First-principles data

At the LAK level, LaAlSc2O6 (P4/mmm) (remark: doubtful) shows a density of states within about 0.2 eV of the Fermi level of 0.148 states/eV per atom.

In experiments on unstrained Ta2O5 (Amm2), the band gap is 4.0 eV (powder, diffuse reflectance). According to DFT (PBE), Ta2O5 (Pmmn) (+2.25% biaxial strain in the (001) plane, other dimensions held) has a calculated smallest direct gap of 2.538 eV.

At the DFT (PBEsol) level, ordered CdMnSe0.5Te1.5 (Cm, #8) (+4.5% equibiaxial strain in (001)) shows a volume of 31.3 Å³ per atom.

At the PBE+D2 level, SrGeN2 (P4/nmm, #129) shows a volume of 14.0 Å³ per atom.